Simulation summary

crystal  symmetry  case  theory  remark  V/N [Å^3/atom]  observed
triclinic InSeO3H  P-1  -  DFT (PBEsol)  -  13  -
tetragonal Ta2P  I4/mcm  -  DFT (PBEsol)  -  15  -
Ta4C3P  R-3m  -  PET-OMat-S (machine-learned potential)  -  12  -
Ta2Co3Ir  R-3m  -  MS-B86bl  doubtful  13  -
CsLiFeS2  Cmme  spins parallel  WC  -  22  -
tetragonal Hf3Mn2Ag  P4/mmm  -  r2SCAN meta-GGA  -  17  -
tetragonal PbSn2Mg2Te5  I4mm  +1% uniaxial deformation along [110]  MACE-MPA-0 (machine-learned potential)  -  31  -
rhombohedral vanadium diselenide  R3m  at 0.5 gigapascals  r²SCAN+D3(BJ)  -  20  -
epsilon-iron  -  uud state  r2SCAN meta-GGA  doubtful  12  Fe (Im-3m): volume 11.64 Å³/atom (10 K, diffraction)
rhombohedral AuVF6  R-3  +3% uniaxial deformation along [0001]  HSE06 hybrid DFT  -  16  -
hexagonal Y2NiGe3  P6/mmm  +1.5% isotropic strain within the (11-20) plane  r2SCAN meta-GGA  -  20  -
tetragonal Cr3Re4  I4/mmm  -  r2SCAN meta-GGA  -  13  -
monoclinic CdSbSe2I  C2/m  -  HSE06 hybrid DFT  -  30  -
tetragonal Co2Ag3Al3  P4/mmm  at 7.5 gigapascals  DFT (PBEsol)  -  13  -
orthorhombic In2Al2NAs3  Pmm2  -  MS1  -  22  -
NiAs-type IrSn  P63/mmc  -  r2SCAN meta-GGA  -  19  volume 19.05 Å³/atom (diffraction)
tetragonal TaCo3  I4/mmm  -  DFT (PBEsol)  -  12  TaCo3 (Pm-3m): volume 12.36 Å³/atom (diffraction)
ZrW2NbC4  C2/m  -  DFT (PBEsol)  -  11  -
rhombohedral BiAlO3  -  -0.5% isotropic strain within the (11-20) plane  r2SCAN meta-GGA  -  11  -
orthorhombic Ti3MoSi2  Fmm2  -  r2SCAN meta-GGA  -  15  -
laitakarite (Bi4Se3)  -  +2% isotropic strain within the (10-10) plane  vdW-DF3-opt1  -  31  unstrained Bi4Se3 (R-3m): volume 30.08 Å³/atom (diffraction)
AuIn2  Pnma  +1.6% biaxial strain in the (100) plane  PET-OMat-S (machine-learned potential)  -  24  unstrained AuIn2 (Fm-3m): volume 22.91 Å³/atom (diffraction)
UCo4Sn  F-43m  +0.5% uniaxial strain along [111]  HSE06 hybrid DFT  -  13  -
PbNb6S16  Amm2  at 4 GPa  HSE06 hybrid DFT  -  21  -
cubic ZrRh3B  Pm-3m  -  MACE-MPA-0 (machine-learned potential)  -  14  -
tetragonal CrCo4Ga3  P4/mmm  -  r2SCAN meta-GGA  -  12  -
triclinic C7H5Br2NO2  P-1  at 1 gigapascals  r²SCAN+D3(BJ)-ATM  -  11  C7H5Br2NO2 (P-1) at ambient pressure: volume 12.35 Å³/atom (293 K, diffraction)
rhombohedral Na3InCl6  R3  at 3 gigapascals  PET-OMat-S (machine-learned potential)  -  23  -
trigonal Ba3NbFe2S9  P-3m1  -  DFT (PBEsol)  -  21  -
rhombohedral ScIn3AlN5  R3m  -  r²SCAN+D3(BJ)-ATM  -  14  -
orthorhombic Cs2ZnSi  Cmcm  -3% isotropic strain within the (001) plane  HSE06 hybrid DFT  -  38  -
monoclinic C6H6INO  P21  -  rVV10  -  11  -